DFT results

## Pb2Hg4STe5 (space group P3m1), on the lattice of Cd2Hg4STe5
AM05 results
calculated electronic band gap: 0.00 eV

## Hf2Ge (space group I4/mcm)
PET-OMAD-S (machine-learned potential) results
volume: 18.8 Å^3/atom

## Ta2V3 (space group Fmmm), at 4 GPa
HSE results
remark: without LO-TO splitting
maximum zone-center phonon frequency (no LO-TO splitting): 275 cm-1

## Sr₃Ag₂PdZn₃Ga₃ (space group Cm)
PET-MAD-S 1.6 (machine-learned potential) results
polycrystalline transverse sound velocity: 1.957 km/s
Debye temperature Θ_D from the average sound velocity: 227.7 K

## LiCdSBr (space group P3m1)
GGA-PBEsol results
volume: 24.9 Å^3/atom

## LaAu₂Si₂ (space group I4/mmm)
vdW-DF2 results
lowest Γ-point phonon frequency excluding acoustic modes (imaginary reported as negative): 38.67 cm-1

## ZrMo₂Te₆ (space group P-31m)
r²SCAN+rVV10 results
remark: without LO-TO splitting
maximum zone-center phonon frequency (no LO-TO splitting): 262 cm-1

## Sr₂ZnO₂I₂ (space group C2/m)
PBEsol+D3(BJ) results
calculated electronic band gap: 3.58 eV

## B₄PAsSb₂ (space group Amm2)
LDA results
conduction-band effective mass: 0.31 m_e

## TaW3Mo4 (space group Pmmm)
EAM (force field) results
lowest Γ-point phonon frequency excluding acoustic modes (imaginary reported as negative): 94.57 cm-1

## ScRhTe (space group F-43m), +1.5% biaxial strain in the (001) plane
HSE results
lowest Γ-point phonon frequency excluding acoustic modes (imaginary reported as negative): 165.9 cm-1

## FeGa2 (space group Fddd)
GGA-PBEsol results
Debye temperature Θ_D from the average sound velocity: 434.4 K

## Ti₄BN₃ (space group Pm-3m)
r²SCAN results
dimensionless electron–phonon coupling λ_el-ph: 0.632
300 K electron mean free path: 5.655 nm

## IrRu₂ (space group I4/mmm), at the lattice parameters of IrPt₂
MS0 results
density of states within about 0.2 eV of the Fermi energy: 0.981 states/eV per atom
average electron speed at the Fermi level: 5.709 10⁵ m/s

## Sr₂AsPS₆ (space group R3)
rVV10 results
volume: 25.8 Å^3/atom

## YbMn₂Sb₂ (space group P-3m1)
GGA-PBEsol results
remark: not the ground state
volume: 21.9 Å^3/atom
measured: volume 26.35 Å³/atom (diffraction)

## alpha-beryllia, ε = +2% along [1-100], all other strain components zero
r²SCAN results
static ε_r: 7.2
measured: unstrained BeO (P63mc): static permittivity 6.7 (at 10 GHz)

## In₃GaN₃Sb (space group R3m)
r²SCAN-L results
density of states within about 0.2 eV of the Fermi energy: 0.149 states/eV per atom

## Fe2NiPd (space group Cmmm)
PET-OMat-S (machine-learned potential) results
volume: 12.6 Å^3/atom

## TaIrSi (space group F-43m), ε_[111] = -4.5%, uniaxial
PET-MAD-S 1.6 (machine-learned potential) results
volume: 17.0 Å^3/atom
measured: unstrained TaIrSi (Pnma): volume 14.64 Å³/atom (diffraction)

## PbLa₂SnO₆ (space group R3)
HSE results
remark: without LO-TO splitting
maximum zone-center phonon frequency (no LO-TO splitting): 589 cm-1

## Ti₃C₂ (space group P-3m1)
r²SCAN+SOC results
E_form: -0.90 eV atom⁻¹

## Ca₂Cu₃ (space group P-3m1)
HSE results
remark: without LO-TO splitting
maximum zone-center phonon frequency (no LO-TO splitting): 217 cm-1

## Ta₂W₄Mo (space group R-3m), ε_[0001] = -0.8%, uniaxial
PET-MAD-S 1.6 (machine-learned potential) results
remark: without LO-TO splitting
maximum zone-center phonon frequency (no LO-TO splitting): 212 cm-1

## Ba₄SiP (space group P4/mmm)
HSE results
lowest Γ-point phonon frequency excluding acoustic modes (imaginary reported as negative): 33.27 cm-1

## Sr₄Sb₂O (space group I4mm), +1.2% biaxial strain parallel to (001)
DD-RSH-CAM results
calculated electronic band gap: 1.77 eV

## Zr₂CuZn (space group P4/mmm), at the lattice parameters of Zr₂AuZn
r²SCAN results
remark: without LO-TO splitting
maximum zone-center phonon frequency (no LO-TO splitting): 152 cm-1

## Ti₂Se (space group P6₃/mmc)
BEEF-vdW results
volume: 17.7 Å^3/atom
measured: Ti2Se (Pnnm): volume 16.46 Å³/atom (diffraction)

## Zr₃S₂Se₄ (space group R3)
DD-RSH-CAM results
calculated electronic band gap: 1.29 eV

## BaLaMg₂ (space group P4/mmm)
MACE-MPA-0 (machine-learned potential) results
isotropic shear modulus μ (Hill approximation): 14.40 GPa
VRH Young's modulus: 36.32 GPa
elastic stiffness constant C11: 55.62 GPa
elastic stiffness constant C12: 1.77 GPa
elastic stiffness constant C13: 18.56 GPa
elastic stiffness constant C33: 39.30 GPa

## TaRuPt₄ (space group F-43m)
GGA-PBEsol results
spin polarisation of the electronic states near the Fermi level: 4.17 %
isotropic shear modulus μ (Hill approximation): 120.9 GPa
VRH Young's modulus: 316.1 GPa
elastic stiffness constant C11: 409.7 GPa
elastic stiffness constant C12: 205.1 GPa
elastic stiffness constant C44: 135.2 GPa

## ZrCuIn (space group P63mc)
LDA results
density of states within about 0.2 eV of the Fermi energy: 0.306 states/eV per atom